Computed values

Crystal; Space group; Method; Result; observed
CaAl2O4; Cmcm; r2SCAN; volume 9 Å³/atom; CaAl2O4 (P21/c): volume = 12.73 Å³/atom (diffraction)
Cr5SiB2; No. 140; PBEsol; bulk modulus 274 GPa; -
MgZn2BeO4; No. 121; r2SCAN; volume 10 Å³/atom; -
Ho5Pt2Bi; No. 140; r2SCAN+rVV10; "width of the hyperbolic range of photon energy 0.00 eV; chroma C* 10; lightness L* 73; redness a* 6; yellowness b* 8; least plasma energy over polarisations 2.01 eV"; -